Simulation summary

| crystal | symmetry | case | functional | calculated smallest direct gap [eV] | lab value |
|---|---|---|---|---|---|
| ordered Ga0.75Al0.25Te0.125Se0.875 | P3m1 | 4 GPa | HSE06@PBE | 1.521 | - |
| ZrTiO4 | I-4m2 | - | DFT (PBE) | 2.536 | ZrTiO4 (alloy, Pbcn): band gap = 3.65 eV (diffuse reflectance at room temperature) |
| ordered In0.5Ga0.5S0.5Se0.5 | P-6m2 | ε_[1-100] = -1%, uniaxial | PBE+D3(BJ) | 0.677 | - |
| SnTiSr2O6 | Pmm2 | at the lattice parameters of Ba2TiSnO6 | r2SCAN meta-GGA | 3.089 | - |
| ordered Mg2Ge0.5Si0.5O4 | P3m1 | under biaxial strain of +2.25% in the (10-10) plane | PBE0@PBE | 6.322 | - |
| wurtzite aluminium nitride | - | under biaxial strain of +2.4% in the (0001) plane | HSE06@PBE | 5.017 | unstrained AlN (P63mc): band gap = 6.28 eV |
| Ga4I7 | R-3m | at the lattice parameters of Ga4Br7 | HSE06@PBE | 1.510 | - |
| HgCdMgSe3 | P3m1 | - | GW (G0W0@PBEsol) | 0.762 | - |